First-principles data

rhombohedral InSc4N5 (space group R-3m) / LDA / CBM effective mass: 0.35 m0
tetragonal CaFCl (space group P4/nmm) / LDA / CBM effective mass: 0.59 m0
tetragonal strontium tin oxide (SrSnO3) (space group P4/mbm), -0.75% biaxial strain in the (001) plane / GGA-PBE / strain perpendicular to the (001) plane: 0.535 %
La3MnPbO8 (space group Cmcm) / PBE+U / cell parameter a: 5.883 angstrom / unit-cell parameter b: 18.16 angstrom / unit-cell parameter c: 7.930 angstrom
In4PAs3 (space group Cmm2) / GGA-PBE (remark: doubtful) / Debye temperature ΘD from the average sound velocity: 217.7 K
trigonal InAg3 (space group P-3m1), -1.2% biaxial strain in the (0001) plane / PET-OMat-S (machine-learned potential) (remark: without LO-TO splitting) / highest optical phonon frequency at Γ: 158 cm⁻¹
Mg5HgSTe2Se3 (space group Cm), -2.4% biaxial strain in the (100) plane / GGA-PBEsol / harmonic mean of the directional hole effective masses: 0.416 m0 / energy difference ΔE with respect to the unstrained lattice: 5.724 meV/atom / half-trace of the in-plane stress tensor (compression negative): -1.346 GPa
trigonal Ti4HfSe10 (space group P-3m1) / r²SCAN (remark: doubtful: the average over energy may be far from the value at the Fermi level itself, and can even change the other way) / D(E) averaged from about 0.4 eV below to about 0.4 eV above EF: 0.225 states/eV per atom
monoclinic Zn5Mg3O8 (space group Pm), +2% uniaxial strain along [001] / LDA / cell parameter a: 7.496 angstrom / unit-cell parameter b: 3.203 angstrom / unit-cell parameter c: 7.706 angstrom / density: 4.756 g/cm3 / avg. NN distance rNN: 1.951 angstrom / minimum distance from O to its nearest neighbors: 1.941 angstrom
monoclinic AgCoTe4 (space group P2/m) / rev-vdW-DF2 / ΔHf: -0.10 eV per atom
trigonal AlCrTiC (space group P3m1), at 4 GPa / r²SCAN / calculated energy band gap: 0.00 eV
hexagonal CoSb6Te2 (space group P-62m) / GGA-PBEsol (remark: doubtful) / Fermi-level density of states: 0.633 states/eV per atom
VRe2S4Se2, nanosheet, +4% biaxial strain in its plane / GGA-PBE / calculated energy band gap: 0.00 eV
monoclinic Ga2In3Sb5 (space group Cm), -2.4% uniaxial strain along [100] / PET-MAD-S 1.6+D3(BJ) (machine-learned potential) / energy difference ΔE with respect to the unstrained lattice: 4.263 meV/atom / σ_uniaxial (tensile > 0): -1.781 GPa
Mg3Zn3TeS2Se3 (space group P31m) / PET-OMat-S (machine-learned potential) / atomic volume: 25.0 Å³ per atom
trigonal Zn2CaP2 (space group P-3m1), +1% biaxial strain in the (0001) plane / PBEsol+D3(BJ) / atomic volume: 18.1 Å³ per atom [expt.: unstrained Zn2CaP2 (P-3m1): volume 19.31 Å³/atom (diffraction)]